Computed values

ordered Rb0.5Cs0.5InSe2 (P-6m2, no. 187) was studied in GGA-PBEsol, where its bulk modulus equals 38 GPa. Al7Sr2Mg (P-4m2, no. 115) was studied in GGA-PBEsol, where its theoretical band gap equals 0.00 eV. Within HSE06, BiIn2Se (R-3m, no. 166) is found to have a bulk modulus of 51 GPa. Within r²SCAN, ordered AlP0.25As0.75 (R3m, no. 160) (4 GPa) (remark: without LO-TO splitting) is found to have a highest zone-center phonon of 464 cm⁻¹. Within GGA-PBEsol, Al3RhPtRu (Amm2, no. 38) is found to have a lowest optical phonon at the zone centre (negative if imaginary) of 81.42 cm⁻¹. Within BEEF-vdW, ordered In0.6Ga0.4As0.8Sb0.2 (R3m, no. 160) is found to have a volume of 29.2 Å³ per atom. Within GGA-PBEsol, LiAg2SbTe4 (I-42m, no. 121) (remark: without LO-TO splitting) is found to have a highest zone-center phonon of 298 cm⁻¹. Within r²SCAN, Nb2Ga (I4/mmm) is found to have a resistivity times mean free path, ρλ (in the basal plane) of 13.12 10⁻¹⁶ Ω m² and a resistivity times mean free path, ρλ (along c) of 8.642 10⁻¹⁶ Ω m². Within HSE06, P2Se5 (Fdd2, no. 43) is found to have a theoretical smallest direct gap of 2.266 eV. Within HSE06, Pt2CsFr3H4 (Amm2, no. 38) is found to have a theoretical band gap of 2.06 eV. Within LDA, KRbMg3GeP4 (P2) (+2.4% uniaxial strain along [001]) is found to have an energy relative to the unstrained cell of 1.208 meV/atom and a uniaxial stress, positive in tension of 0.646 GPa. Mg2PtSrSi (I4mm, no. 107) was studied in GGA-PBEsol, where its formation energy equals -0.59 eV per atom. ZnSc3N (P63/m, no. 176) was studied in GGA-PBEsol, where its lowest optical phonon at the zone centre (negative if imaginary) equals 67.41 cm⁻¹. AlCu2Mo (P2/m, no. 10) was studied in SevenNet-l3i5 (machine-learned potential), where its formation energy equals 0.10 eV per atom. ordered Sn0.5Ge0.5O2 (I41md, no. 109) was studied in MACE-MPA-0 (machine-learned potential), where its formation energy equals -1.76 eV per atom. Within GGA-PBEsol, Cd2GeS4 (I-42m, no. 121) is found to have a lowest optical phonon at the zone centre (negative if imaginary) of 64.58 cm⁻¹. Within r²SCAN+rVV10+SOC, MoN2 (P-6m2, no. 187) is found to have a volume of 9.4 Å³ per atom. ordered MoOBr0.5Cl3.5 (P1, no. 1) was studied in rVV10, where its theoretical band gap equals 0.94 eV. NbCa2O4 (I4/mmm, no. 139) was studied in r²SCAN+rVV10, where its volume equals 13.4 Å³ per atom. Within LDA+U, ZnLiRbF6 (P312, no. 149) (remark: doubtful: a missing or small moment may come from starting with too little spin, or none) is found to have a theoretical band gap of 0.00 eV. MnNi5Sn2N2 (I4/mmm) was studied in r²SCAN, where its formation energy equals -0.08 eV per atom. Within GGA-PBEsol, ordered Ba0.5Ca0.5NiRuGe2 (C222, no. 21) is found to have a formation energy of -0.49 eV per atom. Within PBEsol+DMFT, lithium niobate-type TiMgO3 is found to have a largest lasting moment of a d shell in the paramagnet of 0.027 μB and a largest instantaneous moment of a d shell of 1.171 μB. Within PET-OMAD-S (machine-learned potential), ordered In0.75Ga0.25As (P-4m2, no. 115) ((110) biaxial strain, ε = +0.75%) is found to have a volume of 27.0 Å³ per atom. Within PBEsol+DMFT, NiIr4Si2 (R-3m, no. 166) is found to have a theoretical band gap of 0.00 eV. Ba3GeO (Imma, no. 74) was studied in BEEF-vdW, where its volume equals 31.8 Å³ per atom. Sb2Ti4O11 (C2/m, no. 12) was studied in GGA-PBEsol, where its lowest optical phonon at the zone centre (negative if imaginary) equals -128.7 cm⁻¹, its mean electronic relative permittivity equals 6.818 and its long-wavelength refractive index (mean over directions) equals 2.611. ordered Mg0.2Hg0.8Se0.2Te0.8 (Imm2, no. 44) was studied in r²SCAN, where its volume equals 33.7 Å³ per atom. Within HSE06, MoVTi2N2 (Imm2, no. 44) (uniaxial [001] strain of -1%) is found to have a density of states within about 0.2 eV of the Fermi level of 0.427 states/eV per atom, an energy relative to the unstrained cell of 0.694 meV/atom and a uniaxial stress, positive in tension of -1.992 GPa. Within HSE12s, BeMg3Se2Te2 (Pmm2) is found to have a volume of 27.0 Å³ per atom. Within r²SCAN+D3(BJ), Ga2Si2O7 (C2/m, no. 12) is found to have a hole mass (harmonic mean over directions) of 1.603 m_e. Within HSEsol, InCuS2 (P3m1, no. 156) is found to have a volume of 18.8 Å³ per atom. Experiment gives InCuS2 (I-42d) a volume of 21.22 Å³/atom (diffraction).